How well do first-principles methods describe Sn4As3 (R-3m)?

### Lattice constant a
| source | value | notes |
|---|---|---|
| DFT (PBE) | 4.149 Å | calculated |
| PBE0 | 4.091 Å | calculated |
| r2SCAN+D3 | 4.086 Å | calculated |
| vdW-DF-cx | 4.093 Å | calculated |
| DFT-LDA | 4.051 Å | calculated |
| rev-vdW-DF2 | 4.128 Å | calculated |
| DFT (PBEsol) | 4.083 Å | calculated |
| MS2 | 4.105 Å | calculated |
| revPBE+D3 | 4.066 Å | calculated |
| r2SCAN meta-GGA | 4.11 Å | calculated |
| r2SCANh | 4.092 Å | calculated |
| HSE06 hybrid DFT | 4.092 Å | calculated |
| OFR2 | 4.079 Å | calculated |
| optB88-vdW | 4.152 Å | calculated |
| lab | 4.09 Å | laitakarite type |
| lab | 4.087 Å | X-ray diffraction |

### Volume
| source | value | notes |
|---|---|---|
| BLYP | 29.23 Å³/atom | calculated |
| AM05 | 24.64 Å³/atom | calculated |
| r2SCANh | 25.58 Å³/atom | calculated |
| HSE06 hybrid DFT | 25.6 Å³/atom | calculated |
| DFT (PBEsol) | 24.66 Å³/atom | calculated |
| optB86b-vdW | 25.39 Å³/atom | calculated |
| PBE0 | 25.64 Å³/atom | calculated |
| BEEF-vdW | 27.28 Å³/atom | calculated |
| PET-OMat-S (machine-learned potential) | 26.26 Å³/atom | calculated |
| optB88-vdW | 26.21 Å³/atom | calculated |
| r2SCAN meta-GGA | 25.4 Å³/atom | calculated |
| DFT-LDA | 24.04 Å³/atom | calculated |
| rev-vdW-DF2 | 25.62 Å³/atom | calculated |
| DFT (PBE) | 26.15 Å³/atom | calculated |
| lab | 24.76 Å³/atom | diffraction |

### Lattice constant c
| source | value | notes |
|---|---|---|
| HSE06+D3 | 36.24 Å | calculated |
| rVV10 | 37.34 Å | calculated |
| r2SCAN meta-GGA | 36.43 Å | calculated |
| BEEF-vdW | 37.7 Å | calculated |
| LAK | 38.8 Å | calculated |
| DFT (PBEsol) | 35.85 Å | calculated |
| MS2 | 36.22 Å | calculated |
| SCAN | 36.23 Å | calculated |
| DFT (PBE) | 36.8 Å | calculated |
| B3LYP | 38.75 Å | calculated |
| PBE0 | 37.15 Å | calculated |
| HSE06 hybrid DFT | 37.06 Å | calculated |
| DFT-LDA | 35.52 Å | calculated |
| optB86b-vdW | 36.31 Å | calculated |
| lab | 36.06 Å | laitakarite type |
| lab | 36.045 Å | X-ray diffraction |